Computed values

InBiSb4Te9, ultrathin sheet by PBEsol → calculated minimum direct band gap 0.773 eV
Ga2InSb3 (P3m1) by PET-OMat-S (machine-learned potential) → atomic volume 32.2 Å^3/atom
Zn5CdS3Se3 (P3m1), +2.25% [1-100]/[11-20] shear strain by PBE → hole conductivity effective mass (directional harmonic mean) 0.331 mₑ, energy difference ΔE with respect to the unstrained lattice 1.078 meV per atom, σ_shear 0.675 GPa
AlGa2As3 (P3m1) by PBEsol → unit-cell parameter a 4.024 Å, c 9.846 Å, volumetric mass density 4.706 g/cm³, average nearest-neighbour interatomic distance 2.461 Å, shortest Ga–X distance (X in the first shell) 2.461 Å, d_max from Ga to its first coordination shell 2.469 Å
β-Ge3N4 (P63/m), biaxial ε∥ = +1.2%, (0001) plane by PW91 → CBM effective mass 0.23 mₑ
NiCuAl2 (P2/m), -0.5% biaxial strain in the (001) plane by r²SCAN → D(E) averaged from about 0.2 eV below to about 0.2 eV above EF 0.337 states/eV per atom, Fermi-surface average of vF 7.149 10⁵ m/s
GaN, sheet by PBEsol → in-plane ⟨Y2D⟩ 107.3 N/m
MoWSb2Cl2 (P-6m2) by rVV10 → volumetric mass density 7.468 g/cm³, average nearest-neighbour interatomic distance 2.716 Å, unit-cell parameter a 3.224 Å, c 14.68 Å, ⟨dNN⟩ (Sb site, 3-fold coordination) 2.859 Å
Ga2TeSe (P-6m2), P = 8 GPa by r2SCAN+rVV10 → calculated Eg 0.30 eV [observed: GaTe0.5Se0.5 (alloy, monoclinic, C2/m): band gap = 1.8 eV (nanostructure, photoluminescence)]
NbTaC2 (P-6), P = 2.5 GPa by AM05 → D(E) averaged from about 0.4 eV below to about 0.4 eV above EF 0.540 states/eV per atom
AlGaInN3 (Cm), +2.4% (010) biaxial strain, out-of-plane dimension fixed by PBE → average nearest-neighbour interatomic distance 1.989 Å, shortest Al–X distance (X in the first shell) 1.890 Å, d_max from Al to its first coordination shell 2.009 Å
CdSiP2 (P3m1), in the unit cell of GeSiP2 by rVV10 → average nearest-neighbour interatomic distance 2.396 Å, ⟨dNN⟩ (Cd site, 3-fold coordination) 2.694 Å